DFT results

crystal & space group & system & functional & remark & ω_max(Γ) [cm⁻¹] & expt. \\
\hline
Sn2BiTaO6 & I4/m & - & SevenNet-0 (machine-learned potential) & without LO-TO splitting & 732 & - \\
ordered Si0.5Ge0.5 & R-3m, #166 & +2% strain along [11-20], no Poisson relaxation & PBE & without LO-TO splitting & 453 & Si0.5Ge0.5 (diamond-type random alloy, Fd-3m): highest zone-centre phonon = 490 cm⁻¹ (film, 300 K, Raman scattering) \\
Ti3AlN & Pm-3m, #221 & - & PET-MAD-S 1.6 (machine-learned potential) & without LO-TO splitting & 655 & - \\
HfMoCN & P3m1 & - & MACE-MPA-0 (machine-learned potential) & without LO-TO splitting & 484 & - \\
W2MoSi6 & C222, #21 & biaxially strained by +0.5% in the (100) plane & PBEsol & without LO-TO splitting & 415 & - \\
GeWO5 & I4mm, #107 & - & MACE-MPA-0 (machine-learned potential) & without LO-TO splitting & 952 & - \\
fluorite-type SiO2 & - & - & PBEsol & without LO-TO splitting & 608 & SiO2 (rutile (stishovite), P42/mnm): highest zone-centre phonon = 967 cm⁻¹ (Raman scattering) \\
IrAl3 & Pm-3m, #221 & - & PET-MAD-S 1.6 (machine-learned potential) & without LO-TO splitting & 372 & - \\
Ge2Si & I-4m2 & +2% biaxial strain in the (110) plane & r2SCAN & without LO-TO splitting & 397 & - \\
zinc-blende CdSe & F-43m, #216 & - & PET-OMAD-S+D3(BJ) (machine-learned potential) & without LO-TO splitting & 177 & zone-centre TO phonon = 169 cm⁻¹ (zincblende, 300 K) \\
SrMnOS & Pmmm & - & PET-OMat-S (machine-learned potential) & without LO-TO splitting & 414 & - \\
In2GeHfO7 & Cm, #8 & - & MACE-MPA-0+D3(BJ) (machine-learned potential) & without LO-TO splitting & 882 & - \\
VSi & Cmmm, #65 & - & PBE & without LO-TO splitting & 420 & - \\
Zn3PAs & Cmme & - & PET-MAD-S 1.6 (machine-learned potential) & without LO-TO splitting & 303 & - \\
TiWCo4 & F-43m, #216 & - & MACE-MPA-0 (machine-learned potential) & without LO-TO splitting & 356 & - \\
InGaAlN3 & P3m1, #156 & - & PET-OMat-S (machine-learned potential) & without LO-TO splitting & 740 & - \\
TmSc & P-6m2, #187 & - & MACE-MPA-0 (machine-learned potential) & without LO-TO splitting & 149 & - \\
Fe3ZnN & Pm-3m & - & PBE & without LO-TO splitting & 552 & - \\
Pb3W2O9 & R-3c, #167 & - & MACE-MPA-0 (machine-learned potential) & without LO-TO splitting & 790 & - \\
AlIn2GaO6 & R3 & - & PBE & without LO-TO splitting & 627 & - \\
In2O3 & P-4m2, #115 & lattice fixed to that of Gd2O3 & r2SCAN & without LO-TO splitting & 543 & In2O3 (Ia-3): highest zone-centre phonon = 636 cm⁻¹ (at 10 K, by Raman spectroscopy, on a single crystal) \\
ordered ZnTe0.75Se0.25 & P-43m, #215 & - & PBEsol & without LO-TO splitting & 190 & - \\
Mg5S2SeTe2 & I-4m2 & - & PBE & without LO-TO splitting & 341 & - \\
zinc-blende AlAs & F-43m & -3% biaxial strain in the (001) plane & PBE & without LO-TO splitting & 362 & unstrained AlAs (zinc blende, F-43m): highest zone-centre phonon = 363 cm⁻¹ (Raman) \\